1. Ag1 Cl2 Cu1 (P3m1), under 2 GPa pressure: GGA-PBE volume 22 Å³ per atom
2. ordered In0.5Al0.5Sn2As (P-6m2): r²SCAN volume 26 Å³ per atom
3. rutile-type ZrO2 (P42/mnm): PET-OMat-S+D3(BJ) (machine-learned potential) volume 13 Å³ per atom [expt.: ZrO2 (P21/c): volume 11.73 Å³/atom (298 K, diffraction)]
4. Cd1 Sb2 Si1 (R3m): rev-vdW-DF2 volume 32 Å³ per atom